Calculated properties

GFN1-xTB (tight binding) predicts that As2 Ga5 P2 Sb1 [Imm2] has a volume of 24.3 Å³/atom.
DFT (PBE) predicts that Hf1 O8 Ti2 V1 [P422] has a formation energy of -2.84 eV/atom.
optB88-vdW gives W3Cr3Ga2 [Pmm2] (remark: doubtful: it includes the strain energy of another functional's geometry) a formation energy of 0.09 eV/atom.
DFT (LDA) gives Mg1 O2 Sn1 [P4mm] a volume of 16.6 Å³/atom.
MACE-MPA-0 (machine-learned potential) predicts that N2 V1 Zr1 [P4/mmm] (with the lattice vectors of ZrTiN2) has an elastic constant C44 of 81.58 GPa, a Poisson's ratio (Hill average) of 0.288, a longitudinal speed of sound in a polycrystal of 7.039 km/s, a transverse speed of sound in a polycrystal of 3.840 km/s and an elastic Debye temperature of 571.1 K.
DFT (PBEsol) predicts that Co1 Ru1 Si2 [P4mm] has a density of states within about 0.2 eV of the Fermi level of 0.607 states/eV per atom and a mean Fermi velocity of 2.738 10⁵ m/s.
DFT (PBEsol) predicts that tin nitride [P6_3] has a formation energy of 0.19 eV/atom.
DFT (r2SCAN) gives O6 Sn1 Sr2 Ti1 [Pmm2] (with the lattice vectors of Ba2SnTiO6) a mean distance to the nearest neighbour of 2.120 Å and a mean distance from the Sr site to its 12 nearest neighbours of 2.888 Å.
Tersoff (force field) gives Ge3 Si5 [P3m1] ((0001) plane strained biaxially by -1.5%, remaining dimensions unchanged) an energy relative to the unstrained cell of 6.770 meV/atom and a mean in-plane stress, positive in tension of -3.576 GPa.
SCAN gives 3C-silicon carbide (-0.5% biaxial strain parallel to (001)) an energy relative to the unstrained cell of 0.900 meV/atom and a mean in-plane stress, positive in tension of -2.310 GPa.
SevenNet-0 (machine-learned potential) gives Cd5SSe2Te2 [R3m] (+1% uniaxial strain along [0001], other dimensions held) an energy relative to the unstrained cell of 0.638 meV/atom and a uniaxial stress, positive in tension of 0.644 GPa.
DFT (PBEsol) gives YScSi2O7 [C2/c] (C2 order with 33% unlike pairs) a formation energy of -3.26 eV/atom.
DFT (PBEsol) gives Co1 Pd1 [R-3m] (remark: doubtful: the k-mesh, or the interpolation on it, may be too coarse) a net magnetic moment of 1.09 μB/atom. Experiment gives Co1 Pd1 (phase not stated) a saturation moment per atom of 1.16 μB.
MACE-MPA-0 (machine-learned potential) predicts that InBAsSb [Pmm2] (remark: without LO-TO splitting) has a highest zone-center phonon frequency of 404 cm-1.
PBE+D3(BJ) predicts that 1T-platinum diselenide [P-3m1] (under uniaxial strain of +2.4% in the [1-100] direction) has a calculated band gap of 0.00 eV. When PtSe2 (1T, P-3m1) is measured, the band gap is 0.62 eV (film, bilayer, scanning tunneling spectroscopy).
DFT (LDA) predicts that 3R-tantalum disulfide (under an applied pressure of 1 GPa) has a density of states within about 0.2 eV of the Fermi level of 0.752 states/eV per atom and a mean Fermi velocity of 2.882 10⁵ m/s.
DFT (PBE) gives aluminum antimonide [F-43m] (-1.2% biaxial strain parallel to (001)) (remark: without LO-TO splitting) a highest zone-center phonon frequency of 310 cm-1. In experiments on unstrained AlSb (F-43m), the highest zone-centre phonon is 319 cm⁻¹ (infrared reststrahlen reflectivity).
DFT (PBE) gives hexagonal manganese antimonide (+2% biaxial strain parallel to (0001)) a density of states within about 0.2 eV of the Fermi level of 0.568 states/eV per atom, a spin polarisation near the Fermi level of 1.59 %, a largest spin moment on one atom of 3.322 μB, an energy relative to the unstrained cell of 5.157 meV/atom and a mean in-plane stress, positive in tension of 2.242 GPa. In the lab, unstrained MnSb (P63/mmc) shows an ordered moment of 3.3 μB (powder, for Mn, 293 K, form factor extrapolated to H = 0, neutron diffraction).
DFT (LDA) gives Pt1 Si1 Zr1 [F-43m] (-1% biaxial strain parallel to (001)) (remark: without LO-TO splitting) a highest zone-center phonon frequency of 280 cm-1.
HSE06@PBE predicts that a 2D sheet of Br1 Ge2 N1 (with the lattice vectors of Ge2NI) has a calculated band gap of 1.79 eV.
HSE06@PBE predicts that thortveitite-type indium disilicate has a calculated smallest direct gap of 4.440 eV.
MACE-MPA-0 (machine-learned potential) gives Al5 Co2 Pt1 Ru2 [P4mm] a volume of 13.0 Å³/atom.
DFT (PBE) predicts that GaAl2Sb3 [P3m1] has a lowest optical phonon at the zone centre (negative if imaginary) of 42.63 cm⁻¹.
rev-vdW-DF2 predicts that Pt2 Se6 Zr1 [P-3m1] has a volume of 22.9 Å³/atom.